DFT results

SrZnO2 (strontium zinc oxide) (Cmcm, #63)
functional: r²SCAN+rVV10
formation energy: -2.37 eV/atom

LiLaRhSb (lithium lanthanum rhodium antimonide) (F-43m, #216)
functional: PET-OMAD-S (machine-learned potential)
shear modulus (Hill average): 27.28 GPa
Young's modulus (Hill average): 74.19 GPa
elastic constant C11: 127.7 GPa
elastic constant C12: 68.21 GPa
elastic constant C44: 25.76 GPa
Poisson's ratio (Hill average): 0.359

intermetallic In3Sc2Os (P4/mmm, #123)
functional: HSE
volume: 22.1 Å³/atom

CdHg4S4Se (R3m, #160)
functional: r²SCAN
formation energy: -0.33 eV/atom

TiZrGe (titanium zirconium germanide) (Ima2, #46)
functional: r²SCAN
density: 6.443 g/cm³
mean distance to the nearest neighbour: 2.710 Å
lattice constant a: 5.255 Å
lattice constant b: 6.453 Å
lattice constant c: 6.436 Å
mean distance from the Zr site to its 5 nearest neighbours: 2.793 Å

SnC (tin carbide) (P3m1, #156), +2.4% biaxial strain in the (0001) plane
functional: HSE
computed band gap: 1.30 eV

Ni2BiPO7 (Cm, #8), on the lattice of Ni2VPO7
functional: GGA-PBEsol
lowest optical phonon at the zone centre (negative if imaginary): 26.66 cm⁻¹

HfGeO4 (I41/a, #88), -1.2% biaxial strain in the (001) plane
functional: AM05
energy relative to the unstrained cell: 4.599 meV/atom
mean in-plane stress, positive in tension: -6.104 GPa

intermetallic InCu4Sn (F-43m, #216)
functional: vdW-DF-cx
formation energy: -0.01 eV/atom

LaAg4Zn2 (I4/mmm), on the lattice of LaAg4Al2
functional: GGA-PBEsol
resistivity from phonons at 300 K (in the basal plane): 23.43 μΩ cm
resistivity from phonons at 300 K (along c): 19.67 μΩ cm
electron-phonon coupling constant λ: 0.467
electrons' mean free path at 300 K: 6.420 nm

L21 TiCo2Ga, +3% biaxial strain in the (001) plane
functional: r²SCAN
net magnetic moment: 0.26 μB/atom
measured: unstrained TiCo2Ga (L2_1, Fm-3m): saturation moment per atom 0.205 μB

β-Nb2N
functional: GGA-PBEsol
lowest optical phonon at the zone centre (negative if imaginary): 154.6 cm⁻¹

Cd8S2Te3Se3 (P1, #1)
functional: SevenNet-l3i5 (machine-learned potential)
transverse speed of sound in a polycrystal: 1.559 km/s
elastic Debye temperature: 166.1 K

LuPO4 (P4/nbm, #125)
functional: AM05
formation energy: -2.84 eV/atom
measured: LuPO4 (I41/amd): formation enthalpy -1956 kJ/mol, or -3.378 eV/atom (powder, 298.15 K, oxide-melt solution calorimetry)

Sr2Ir2GaGe (strontium iridium gallium germanide) (P4mm, #99)
functional: SevenNet-l3i5 (machine-learned potential)
remark: doubtful: it relaxed to a cell whose proportions differ from the given one's by over 8%
formation energy: -0.65 eV/atom

A15 V3Pt (Pm-3n, #223)
functional: MACE-MPA-0 (machine-learned potential)
remark: without LO-TO splitting
highest zone-center phonon frequency: 231 cm-1

TlAsF6 (R-3, #148)
functional: HSE
computed smallest direct gap: 6.320 eV

Pb2CdS3 (Immm)
functional: SevenNet-l3i5 (machine-learned potential)
lowest optical phonon at the zone centre (negative if imaginary): -46.89 cm⁻¹

GeSi5C6 (Pmm2, #25)
functional: HSE
computed band gap: 2.16 eV

TlHCl (I4/mmm, #139)
functional: GGA-PBEsol
mean electron effective mass: 0.56 m_e

Sr2PdSe (R-3m)
functional: GGA-PBEsol
mean electron effective mass: 0.16 m_e

AgAlS2 (silver aluminum sulfide) (P3m1, #156), -0.75% biaxial strain in the (11-20) plane
functional: GGA-PBEsol
lattice constant a: 3.481 Å
lattice constant c: 6.702 Å
density: 4.665 g/cm³
mean distance to the nearest neighbour: 2.383 Å
shortest distance from Ag to its first shell of neighbours: 2.376 Å
longest distance from Ag to its first shell of neighbours: 2.649 Å
measured: unstrained AgAlS2 (chalcopyrite, I-42d): density 3.94 g/cm³; unstrained AgAlS2 (P3m1): a = 3.5, c = 6.84 Å (diffraction)

IrPt2 (C2/m)
functional: GGA-PBEsol
density of states within about 0.4 eV of the Fermi level: 1.442 states/eV per atom

Cs2H2FCl3 (Fmm2, #42), +2.4% uniaxial strain along [100], other dimensions held
functional: AM05
energy relative to the unstrained cell: 0.641 meV/atom
uniaxial stress, positive in tension: 0.387 GPa

CuGaW2O6 (R3), -0.8% biaxial strain in the (0001) plane
functional: r²SCAN
density of states within about 0.2 eV of the Fermi level: 0.505 states/eV per atom
energy relative to the unstrained cell: 1.332 meV/atom
mean in-plane stress, positive in tension: -2.668 GPa

CdHgS2 (I-42d)
functional: HSE
volume: 25.7 Å³/atom

Au2Sn (I4/mmm)
functional: LDA
volume: 18.9 Å³/atom

BC8 Si
functional: MACE-MPA-0 (machine-learned potential)
volume: 18.4 Å³/atom
measured: volume 18.26 Å³/atom (diffraction)

TaRuIrCu (Pmmm)
functional: LAK
density of states within about 0.2 eV of the Fermi level: 0.875 states/eV per atom
mean Fermi velocity: 2.796 10⁵ m/s

BeMgSnSiP4 (I-4, #82)
functional: GLLB-SC
hole mass (harmonic mean over directions): 0.354 m_e

La2Ni2AsP (P-6m2)
functional: GGA-PBEsol
resistivity times mean free path, ρλ (in the basal plane): 23.18 10⁻¹⁶ Ω m²
resistivity times mean free path, ρλ (along c): 63.96 10⁻¹⁶ Ω m²
Poisson's ratio (Hill average): 0.307
longitudinal speed of sound in a polycrystal: 4.991 km/s
transverse speed of sound in a polycrystal: 2.633 km/s
elastic Debye temperature: 327.3 K

KBr (potassium bromide) (Cmcm, #63)
functional: AFQMC
cohesive energy: 3.038 eV/atom
measured: KBr (NaCl structure, Fm-3m): cohesive energy 2.94 eV per atom